Calculated properties

## rhombohedral Mo2N (No. 166), at 8 GPa
r2SCAN meta-GGA results
average volume per atom: 11.7 Å³ per atom
measured: Mo2N (I41/amd) at ambient pressure: volume 11.76 Å³/atom (diffraction)

## wurtzite MgTe, +1.5% biaxial strain in the (0001) plane
HSE06 hybrid DFT results
average volume per atom: 34.3 Å³ per atom
measured: unstrained MgTe (P63mc): volume 33.00 Å³/atom (diffraction)

## WAl (I41/amd)
MS1 results
average volume per atom: 15.0 Å³ per atom

## orthorhombic Al4Ga3InLa2 (No. 38), +0.8% uniaxial strain along [001]
r2SCAN meta-GGA results
average volume per atom: 21.3 Å³ per atom